DFT results

r2SCAN+D3(BJ) gives La4Al2O (I4/mmm) a ΔH_f of -1.0 eV/atom.

GGA-PBEsol predicts that the neutral point defect Va(Zr) (site 1 of 2) in Zr3Pd12In (P4/mmm) (32-atom cell, from the pure elements) has an energy of formation of 5.0 eV.

r²SCAN gives the (001) Sr8MgIn2 surface (Immm) (16.1 Å film) a D(E) averaged from about 0.2 eV below to about 0.2 eV above E_F of 0.606 states/eV per atom.

r2SCAN+SOC predicts that TiPdZn2 (F-43m) has a D(E) averaged from about 0.2 eV below to about 0.2 eV above E_F of 0.474 states/eV per atom and a mean magnitude of the group velocity on the Fermi surface of 3.303 10⁵ m/s.

GGA-PBEsol predicts that the neutral point defect Co(i) in Ba3Co4Ge4 (I-43m) (33-atom cell, from the pure elements) has an energy of formation of 2.2 eV.

LDA predicts that the (10-10) CoPt2Ni3 surface (P-3m1) (9.1 Å film) has a net spin moment of 0.8 μB/atom.

r²SCAN predicts that the point defect Pb(In) in silver indium ditelluride (Pna2_1) (1 in 8) has a ΔE_sub of 1.1 eV.

HISS gives the point defect Zr(Au) in B11 TiAu (P4/nmm) (1 in 16) a D(E) averaged from about 0.4 eV below to about 0.4 eV above E_F of 0.412 states/eV per atom.

GGA-PBEsol gives the point defect Cr(Ti) in α-titanium sesquioxide (12.5% Cr) a D(E) averaged from about 0.4 eV below to about 0.4 eV above E_F of 0.556 states/eV per atom, a spin polarization P close to the Fermi level of 6.67 %, a total spin magnetic moment of the cell of 2.346 μ_B and a largest on-site spin moment of 2.120 μ_B.

PBEsol+D3 gives the neutral point defect Al(i) in MgAl4O7 (C2/c) (48-atom cell) a total spin magnetic moment of the cell of 1 μ_B and a largest on-site spin moment of 0.409 μ_B.

In the lab, Cu2ZnGeSe4 (phase not stated) shows a band gap of 1.63 eV (direct). HSE gives CZGSe (Fmm2) a calculated band-gap energy of 0.9 eV.

GGA-PBEsol predicts that the (001) Rh2AsSb surface (P2_1/c) (14.4 Å film) has a D(E) averaged from about 0.2 eV below to about 0.2 eV above E_F of 0.575 states/eV per atom.

HSE gives the (010) La2CoAg surface (P2_1/m) (8.9 Å film) a work function of 2.6 eV.

PET-MAD-S 1.6 (machine-learned potential) predicts that Li3AcBi2 (P-3m1) (remark: without LO-TO splitting) has a highest Γ-point phonon frequency of 322 cm-1.

Measurements on Sr3Al2Sn2 (Immm) find a volume of 31.21 Å³/atom (diffraction). GGA-PBEsol gives Sr3Al2Sn2 (Immm) a volume of 31 Å³/atom.

GGA-PBEsol gives the (100) surface of AuCu3In (Imma) (8.2 Å film) a specific surface energy of 1.3 J/m2.